First-principles data

Formula	Space group	Case	Theory	V/N [A^3/atom]	measured
barium-I	-	under 4.5 GPa	PET-OMAD-S (machine-learned potential)	40.6	Ba (Im-3m) at ambient pressure: volume = 62.50 Å³/atom (5 K, diffraction)
AuScSi	No. 216	-	LDA	18.7	AuScSi (P-6m2): volume = 17.42 Å³/atom (diffraction)
antifluorite lithium telluride	-	under 4.5 GPa	GGA-PBE	20.2	Li2Te (Fm-3m) at ambient pressure: volume = 22.93 Å³/atom (diffraction)
K2AgP	Cmcm	-	PET-OMAD-S (machine-learned potential)	27.3	volume = 28.14 Å³/atom (diffraction)
zinc-blende cadmium sulfide	No. 216	+3% isotropic strain within the (001) plane	GGA-PBEsol	25.1	unstrained CdS (F-43m): volume = 24.81 Å³/atom (diffraction)
antifluorite lithium oxide	-	-	PET-OMat-S (machine-learned potential)	8.3	volume = 8.18 Å³/atom (diffraction)
C15 CaNi2	-	-	MACE-MPA-0 (machine-learned potential)	15.5	-
AlPS4 (aluminum thiophosphate)	No. 82	-	PET-OMat-S (machine-learned potential)	23.7	AlPS4 (P222): volume = 23.99 Å³/atom (diffraction)
C2HfSi	No. 115	-0.75% isotropic strain within the (001) plane	LAK	13.1	-
rock-salt ScS	Fm-3m	+0.8% uniaxial strain along [001]	GGA-PBEsol	17.1	unstrained ScS (Fm-3m): volume = 17.23 Å³/atom (diffraction)
CuAu-ordered AlGaN2	-	+1.6% isotropic strain within the (001) plane	LDA	10.8	-
γ-MoC	P-6m2	at 2.5 GPa	PET-OMAD-S (machine-learned potential)	10.1	-
BN (boron nitride)	No. 216	under 8 GPa	WC	5.8	BN (F-43m) at ambient pressure: volume = 5.91 Å³/atom (diffraction)
PSY2	No. 123	-	revTPSS	21.8	-
In	Cmce	-	PET-MAD-S 1.6 (machine-learned potential)	28.7	In (I4/mmm): volume = 26.14 Å³/atom (diffraction)
NaLi5Sb2	P3m1	-	GGA-PBEsol	20.9	-
LuS2Tl	No. 166	-	r²SCAN	25.1	-
Au4BiPb	No. 216	-	r²SCAN	21.7	-
BGaInN3	No. 44	-	LDA	10.3	-
InN2Sc	No. 156	-	GGA-PBE	15.3	-
half-Heusler lithium zinc nitride	-	-	PET-OMat-S (machine-learned potential)	10.0	volume = 9.67 Å³/atom (diffraction)
zinc-blende ZnS	-	under uniaxial strain of -2.4% in the [111] direction	Stillinger-Weber (force field)	19.7	unstrained ZnS (F-43m): volume = 19.09 Å³/atom (diffraction)
CaCu5	No. 191	-	GGA-PBEsol	14.5	-
Ge2HfTi	No. 123	-	GGA-PBEsol	18.2	-